First-principles data

AlBNAs (#160)
functional: revM11
calculated direct band gap: 6.367 eV

rubidium silver rhodium hydride (Rb2AgRhH6) (#164)
functional: PET-OMAD-S (machine-learned potential)
remark: without LO-TO splitting
top zone-centre optical mode: 1827 cm⁻¹

calcium zinc silicide (CaZn4Si3) (#123)
functional: DFT (PBEsol)
C33: 116.1 GPa
C44: 46.41 GPa
Poisson's ratio (Hill): 0.336
longitudinal sound speed in the polycrystalline material: 5.040 km/s
vt (polycrystal): 2.504 km/s
θD^el: 324.6 K

nickel tin germanide (NiSnGe) (#216)
functional: HISS
highest Γ-point phonon frequency of the simulation cell: 217.6 cm⁻¹
enthalpy of mixing ΔH_mix from the Fm-3m end members NiSn2 and NiGe2: 34.95 meV/atom

lithium barium antimonide (Li4BaSb2) (#166)
functional: r2SCAN meta-GGA
mean atomic volume: 25 Å³ per atom

BeZn3Se2STe (Cm)
functional: HSE06 hybrid DFT
calculated direct band gap: 2.382 eV

GaAl3N4 (Amm2), -1.5% biaxial strain in the (001) plane
functional: DFT (PBEsol)
mean atomic volume: 11 Å³ per atom

LaAuZn2Ga (I-4m2)
functional: rMS-RPBEl
calculated Eg: 0.0 eV

Pb4CdS3Se2 (#107), biaxially strained by +0.75% in the (110) plane
functional: MACE-MPA-0 (machine-learned potential)
mean atomic volume: 28 Å³ per atom

Mg2SiTe2Se2 (Fmm2)
functional: SevenNet-0 (machine-learned potential)
remark: doubtful: it relaxed to a cell whose proportions differ from the given one's by over 8%
isotropic shear modulus μ (Hill approximation): 10.30 GPa
E_VRH: 27.37 GPa
highest Γ-point phonon frequency of the simulation cell: 413.7 cm⁻¹
enthalpy of mixing ΔH_mix from the I-42m end members Mg2SiSe4 and Mg2SiTe4: -6.458 meV/atom
Poisson's ratio (Hill): 0.328
longitudinal sound speed in the polycrystalline material: 3.236 km/s

BaRu2BGe2 (#123)
functional: HSE06 hybrid DFT
calculated Eg: 0.0 eV

Mg2SiO4 (#164), +2.4% uniaxial strain parallel to [11-20]
functional: PET-OMat-S (machine-learned potential)
mean atomic volume: 11 Å³ per atom
lab value: unstrained Mg2SiO4 (Pnma): volume 10.31 Å³/atom (77 K, diffraction)

K2NaInF6 (Fm-3m)
functional: r2SCAN+D3(BJ)
calculated Eg: 6.5 eV

NbTaW (Imma)
functional: HSE06 hybrid DFT
density of electronic states g(E) within roughly 0.2 eV on either side of the Fermi level: 0.317 states/eV per atom

cesium potassium palladium carbide (CsKPdC2) (#156)
functional: EV93
calculated Eg: 1.9 eV

YbRu2Si2 (I4/mmm)
functional: r2SCAN meta-GGA
mean atomic volume: 17 Å³ per atom

niobium chromium carbide (Nb3CrC4) (#221)
functional: DFT (PBEsol)
formation enthalpy: -0.4 eV atom⁻¹

TiTa3 intermetallic (#123)
functional: r2SCAN meta-GGA
resistivity–mean free path product in the basal plane: 5.073 10⁻¹⁶ Ω m²
ρλ along the c-axis: 4.018 10⁻¹⁶ Ω m²

LaCa (R-3m)
functional: DFT (PBEsol)
calculated Eg: 0.0 eV

BaCa2S3 (Immm)
functional: HSE06 hybrid DFT
vt (polycrystal): 3.160 km/s
θD^el: 350.1 K

zinc indium tin arsenide (ZnIn2SnAs4) (#121), constrained to the ZnIn2SnP4 lattice
functional: MGGAC
calculated direct band gap: 1.554 eV

Na4Mg2Zn2Sb3As (#42)
functional: MN12-L
calculated Eg: 0.8 eV

zirconium tungsten silicide (ZrW2Si2) (#127), constrained to the ZrTa2Si2 lattice
functional: r2SCAN meta-GGA
density of electronic states g(E) within roughly 0.2 eV on either side of the Fermi level: 0.582 states/eV per atom

Sr2Ca2P2S (I4/mmm)
functional: PET-OMat-S (machine-learned potential)
formation enthalpy: -1.2 eV atom⁻¹

GaSbAs2 (#166)
functional: SOGGA
density of electronic states g(E) within roughly 0.2 eV on either side of the Fermi level: 0.322 states/eV per atom
avg. Fermi velocity vF: 12.51 10⁵ m/s
ħω_p (directional average): 8.471 eV
Drude ħω_p (ab-plane component): 8.308 eV
bare c-axis plasma frequency ωp,c: 8.786 eV
directionally averaged resistivity–mean free path product: 9.662 10⁻¹⁶ Ω m²

CdI2-type HfSe2, biaxially strained by -0.75% in the (0001) plane
functional: M08-SO
calculated direct band gap: 4.499 eV
lab value: unstrained HfSe2 (1T, P-3m1): smallest direct gap 2.02 eV (reflectivity)

calcium lanthanum selenide (CaLaSe2) (#123)
functional: PET-OMAD-S (machine-learned potential)
isotropic shear modulus μ (Hill approximation): 28.68 GPa
E_VRH: 74.02 GPa
C11: 96.78 GPa
C12: 64.59 GPa
C13: 16.11 GPa
C33: 142.2 GPa

Ca2Pd2Cd intermetallic (#71)
functional: r2SCAN meta-GGA
density of electronic states g(E) within roughly 0.2 eV on either side of the Fermi level: 0.390 states/eV per atom
ħω_p (directional average): 5.192 eV
directionally averaged resistivity–mean free path product: 14.02 10⁻¹⁶ Ω m²

lutetium tantalum selenide (LuTaSe4) (#13), -3% uniaxial strain parallel to [010]
functional: HSE06 hybrid DFT
mean atomic volume: 24 Å³ per atom

Sc2InAlN4 (P4mm), +0.75% biaxial strain in the (001) plane
functional: TASK
calculated Eg: 1.0 eV

Sr2Rh intermetallic (#225)
functional: optPBE-vdW
mean atomic volume: 33 Å³ per atom

Cs2AgTlCl2F4 (#139)
functional: r2SCAN+SOC
mean atomic volume: 23 Å³ per atom